DFT results

According to r2SCAN, LaY2Pt9 in R-3m has a density ρ of 15.40 g/cm3, a signed distance to the hull of all other phases (positive above) of 13 meV atom⁻¹, a crystal binding energy relative to isolated atoms of 6.31 eV per atom and an electronic density of states at the Fermi level N(EF) of 0.76 per eV per atom. At the PBEsol level, Ta3Al2N in #213 shows a shear modulus G of 129 GPa and a Young's modulus of 325 GPa. According to r2SCAN, bromine dissolved at low concentration in V8C7 in #212 has a solution energy of Br on the C site of 5.04 eV, a heat of solution of bromine on the carbon sublattice at the solubility limit of 6.39 eV and a relaxation volume of Br on the C site of 12.4 Å³. According to r2SCAN, SrLa2Al2O7 in #63 has a density ρ of 6.16 g/cm3, a signed distance to the hull of all other phases (positive above) of 4 meV atom⁻¹ and a crystal binding energy relative to isolated atoms of 6.58 eV per atom. At the r2SCAN level, K3Cu2Br6 in I4/mmm shows a magnetic moment per atom of 0.0 μ_B/atom. According to r2SCAN, Cu16Fe8GeSi7Se32 in #5 has a magnetic moment per atom of 0.0 μ_B/atom. According to r2SCAN, gadolinium chromate(V) (GdCrO4) in #141 (remark: the magnetic order is undecided) has a site magnetic moment (max.) of 6.89 Bohr magnetons, a magnetisation μ0M of 0.14 T, a magnitude of the spin polarisation of the Fermi-level density of states of 100 % and an energy gain of the FM state over the most stable alternative spin configuration of 0.0 meV per magnetic atom. As measured, GdCrO4 (I41/amd) has an ordered moment of 6.8 μB (for Gd, 2 K, neutron powder diffraction) and a saturation moment per atom of 1.312 μB (powder, 4 K, SQUID magnetometry at 9 T). According to r2SCAN, Li2In2GeSe6 in Cc has a shear modulus G of 15 GPa and a Young's modulus of 38 GPa.